Task: estimate the rev-vdW-DF2 result for a tantalum-for-hafnium substitution (site 2 of 2) in AsHf (R3m, no. 160) (sublattice concentration 1/14).
Answer: density of electronic states g(E) within roughly 0.4 eV on either side of the Fermi level 0.377 states/eV per atom

Q: What does PBEsol give for the neutral germanium self-interstitial in Ge₁₃Sn (P1, no. 1) (periodic cell with 28 atoms) (remark: doubtful: this method may have relaxed the cell to another structure than the given one)?
A: The density of electronic states g(E) within roughly 0.4 eV on either side of the Fermi level is 0.294 states/eV per atom.

Q: What does vdW-DF3-opt1 give for neutral lithium in an interstitial position in FH₄Na₅ (R3̄m, no. 166) (vs. pure elements, 40 atoms/cell) (remark: doubtful: it includes the strain energy of another functional's geometry)?
A: The E_form is 2.2 eV.

Q: What does r2SCAN give for the (001) surface of BaMgS2 (Pnma) (20.7 Å film)?
A: The calculated direct gap Eg,dir is 2.732 eV.

Task: estimate the r2SCAN result for the (11-20) surface of layered LiRhO2 (R-3m) (7.6 Å film).
Answer: E_vac − EF 4.3 eV

Q: What does PBE0@PBE give for the (001) face of wolframite-type MgO₄W (d_slab = 4.9 Å)?
A: The calculated bandgap is 7.0 eV.
Experiment gives bulk MgO4W (wolframite, monoclinic, P2/c) a band gap of 4.06 eV.

Q: What does MACE-MPA-0 (machine-learned potential) give for Cs2ZrCl4Br2 (C2/m)?
A: The min. optical phonon freq. at Γ (imag. as negative) is 27.08 cm-1.

Task: estimate the PBEsol result for a neutral copper-on-tellurium antisite defect (next to 2 Co and 2 Cu) in Co₃Cu₃Te₈ (R3̄m, no. 166) (vs. pure elements, 28 atoms/cell).
Answer: E_form 2.1 eV

Task: estimate the MACE-MPA-0 (machine-learned potential) result for Ag₂Ga₉Mg₃ (C2/m, no. 12).
Answer: min. optical phonon freq. at Γ (imag. as negative) 16.23 cm-1

Q: What does PBEsol give for Ga₁₂Mg (Im3̄, no. 204)?
A: The min. optical phonon freq. at Γ (imag. as negative) is 30.60 cm-1.

Q: What does PBEsol give for the (110) surface of MgPd5Ag4 (P4/mmm) (8.9 Å film)?
A: The surface energy per unit area is 1.3 J/m².

Task: estimate the PBEsol result for the (112̄0) face of AlInLa (P6̄m2, no. 187) (d_slab = 9.5 Å).
Answer: E_vac − EF 3.9 eV

Task: estimate the PBEsol result for CuGaIrPd (F4̄3m, no. 216).
Answer: density of electronic states g(E) within roughly 0.2 eV on either side of the Fermi level 0.356 states/eV per atom, ⟨vF⟩ 5.598 10⁵ m/s, Hill-averaged shear modulus GH 72.03 GPa, VRH-averaged elastic modulus E 194.9 GPa, C11 268.3 GPa and C12 196.4 GPa

Task: estimate the PBEsol result for a copper-for-manganese substitution in Ga₁₂Mn (Im3̄, no. 204) (sublattice concentration 1/4) (remark: doubtful).
Answer: density of electronic states g(E) within roughly 0.4 eV on either side of the Fermi level 0.352 states/eV per atom and spin polarisation near the Fermi level 2.20 %

Q: What does r2SCAN give for CoNiTiZn (F4̄3m, no. 216)?
A: The formation energy per atom is -0.3 eV atom⁻¹.

Task: estimate the r2SCAN result for the (110) face of BCo₂Ni (I4̄, no. 82) (d_slab = 11.8 Å) (remark: doubtful: the cells may differ in a second way, such as a distortion that only some of them made, so their differences needn't come from the stated change).
Answer: average distance from each atom to its closest neighbor 2.071 Å

Q: What does r2SCAN give for the (100) surface of CsO2Cl (Cmcm) (9.7 Å film)?
A: The surface energy per unit area is 0.2 J/m².

Q: What does HSE06 give for a phosphorus-for-silicon substitution (site 6 of 6) in ordered Sn₀.₁Ge₀.₃Si₀.₆ (R3m, no. 160) (sublattice concentration 1/42)?
A: The calculated width of the largest electronic gap close to EF is 0.251 eV and the calculated E_gap (HOMO-LUMO) is 0.000 eV.

Q: What does LDA give for a nickel-for-cobalt substitution in orthorhombic CoSe₂ (sublattice concentration 1/8) (remark: doubtful: it includes the strain energy of another functional's geometry)?
A: The substitution energy E_sub is 0.3 eV.

Q: What does r2SCAN+D3(BJ)-ATM give for a two-dimensional crystal of ordered SnS₁.₆Se₀.₄ (C2/m, no. 12) (1L)?
A: The cleaving energy is 0.2 J/m².

Task: estimate the r2SCAN result for ordered In₀.₆Ga₀.₄As₀.₂Sb₀.₈ (P1, no. 1).
Answer: unit-cell edge length a 4.444 Å, lattice parameter b 6.316 Å and unit-cell parameter c 11.74 Å

Q: What does HSE06 give for the (100) face of Al₃Ta₂ (Fdd2, no. 43) (d_slab = 4.6 Å)?
A: The calculated bandgap is 0.0 eV.

Q: What does MS-B86bl give for ordered Hf₀.₂₅Zr₀.₂₅Ti₀.₅N (P4mm, no. 99) (remark: doubtful: it includes the strain energy of another functional's geometry)?
A: The formation energy per atom is -1.6 eV atom⁻¹.

Q: What does r2SCAN give for an antimony-for-magnesium substitution in chalcopyrite As₂MgSi (I4̄2d, no. 122) (sublattice concentration 1/16)?
A: The substitution energy E_sub is 3.5 eV.

Q: What does PET-OMAD-S (machine-learned potential) give for Rh substituting for Zn in ilmenite-type ZnSnO3 (R-3) (1 in 8)?
A: The substitution energy E_sub is 2.7 eV.

Q: What does rev-vdW-DF2 give for CdI₆Pb₂ (P3̄1m, no. 162)?
A: The C13 is 7.59 GPa, the C33 is 16.74 GPa, the C44 is 4.61 GPa and the Poisson's ratio (Hill) is 0.296.

Q: What does OFR2 give for a neutral tin-on-silver antisite defect (site 1 of 2) in Ag₂SbSn (P2₁/m, no. 11) (vs. pure elements, 32 atoms/cell) (remark: doubtful: it includes the strain energy of another functional's geometry)?
A: The E_form is 0.3 eV.

Q: What does HSE06 give for the (112̄0) face of ordered Mg₀.₂₅Cd₀.₇₅S₀.₂₅Te₀.₇₅ (P3m1, no. 156) (d_slab = 11.1 Å)?
A: The CBM depth below vacuum is 3.5 eV.

Q: What does PBEsol give for a thin (001)-oriented layer of B₂MoNi (around 13 Å in thickness, indices relative to the ordered structure's axes, outermost Ni exchanged for Co)?
A: The density of electronic states g(E) within roughly 0.2 eV on either side of the Fermi level is 0.452 states/eV per atom, the spin polarisation near the Fermi level is -15.64 % and the maximum site-projected spin moment is 0.398 μB.

Q: What does PBEsol give for Al₄Co₅NiTa₂ (I4/mmm, no. 139)?
A: The formation energy per atom is -0.5 eV atom⁻¹.

Task: estimate the PBEsol result for RbK2Ag3C6 (C2/m).
Answer: formation energy per atom 0.4 eV atom⁻¹

Q: What does HSE06 give for the (100) face of AuV (P2₁/m, no. 11) (d_slab = 8.2 Å)?
A: The density of electronic states g(E) within roughly 0.2 eV on either side of the Fermi level is 0.445 states/eV per atom.